{"formula": "Ti2AlC", "sg": "R-3m", "xc": "DFT-r2SCAN", "rigidity modulus [GPa]": 111, "Young's modulus of elasticity [GPa]": 266, "experiment": "Ti2AlC (P63/mmc): shear modulus = 119 GPa (polycrystal, 298 K, resonant ultrasound spectroscopy), Young's modulus = 277 GPa (polycrystal, ultrasonic speeds of sound)"}
{"formula": "monoclinic BiMgSiBO6", "sg": "#14", "xc": "MPB, on r2SCAN with the gap of HSE06", "shortest anomalous-dispersion wavelength λ_min of a waveguide [nm]": 618}
{"formula": "monoclinic SrCaSb2S4F2", "sg": "#4", "xc": "r2SCAN+rVV10", "magnetic moment [Bohr magnetons per atom]": 0.00}
{"formula": "tetragonal BaAlN", "sg": "#129", "xc": "vdW-DF3-opt2", "volume [A^3/atom]": 21.4}
{"formula": "orthorhombic K2MgTe2", "sg": "#72", "xc": "r2SCAN+rVV10", "E_form [eV atom⁻¹]": -1.23}
{"formula": "hexagonal LuHg2", "sg": "#191", "xc": "DFT-r2SCAN", "E_form [eV atom⁻¹]": -0.37}
{"formula": "CaFe3NiSb12", "sg": "R-3", "case": "temperature: 300", "xc": "Boltzmann equation in PET-MAD, on a structure that the potential relaxed and DFT didn't", "mean LTC at 300 K (phonon Boltzmann equation, machine-learned force field) [W m-1 K-1]": 4.25, "largest principal value of the lattice thermal conductivity tensor at 300 K (machine learning interatomic potential, phonon BTE) [W m-1 K-1]": 5.00, "lowest directional lattice thermal conductivity at 300 K from the Boltzmann transport equation with a machine-learning interatomic potential [W m-1 K-1]": 3.87, "max-to-min anisotropy ratio of the phonon thermal conductivity at 300 K from BTE calculations with a machine-learned force field": 1.29, "average isotopically pure lattice thermal conductivity at 300 K (BTE, machine-learning potential) [W m-1 K-1]": 4.27, "mean relative phonon linewidth at 300 K (BTE, machine-learning potential) [%]": 1.30}
{"formula": "Ba4Sr4PbFe4Hf2O16Br6", "sg": "P2/m", "xc": "r2SCAN+U", "mass per unit volume [g/cm³]": 5.87, "E_hull (compound itself excluded from the hull) [meV atom⁻¹]": 43}
{"formula": "orthorhombic TiTaO3N", "sg": "#19", "xc": "DFT-r2SCAN", "mass per unit volume [g/cm³]": 8.17, "E_hull (compound itself excluded from the hull) [meV atom⁻¹]": 105, "atomization energy per atom [eV atom⁻¹]": 6.97}
{"formula": "orthorhombic PtBe2", "sg": "#70", "xc": "DFT-r2SCAN", "E_form [eV atom⁻¹]": -0.66}
{"formula": "tetragonal HfNb2Sn", "sg": "#131", "xc": "DFT-r2SCAN", "rigidity modulus [GPa]": 41, "Young's modulus of elasticity [GPa]": 111}
{"formula": "Zr3Mo3Sb4Te10", "sg": "R3m", "xc": "r2SCAN+rVV10", "magnetic moment [Bohr magnetons per atom]": 0.00}
{"formula": "triclinic Cs2RbBa2W2O8(AsO4)", "sg": "#2", "xc": "r2SCAN0", "calculated band gap [eV]": 6.37}
{"formula": "TaOBr3", "sg": "P42/mnm", "xc": "DFT-HSE06", "calculated smallest direct gap [eV]": 3.32}
{"formula": "rhombohedral KOsCl6", "sg": "#148", "xc": "r2SCAN+rVV10", "volume [A^3/atom]": 24.9}
{"formula": "YSc2N", "sg": "P63/mmc", "xc": "DFT-r2SCAN", "E_form [eV atom⁻¹]": -0.99}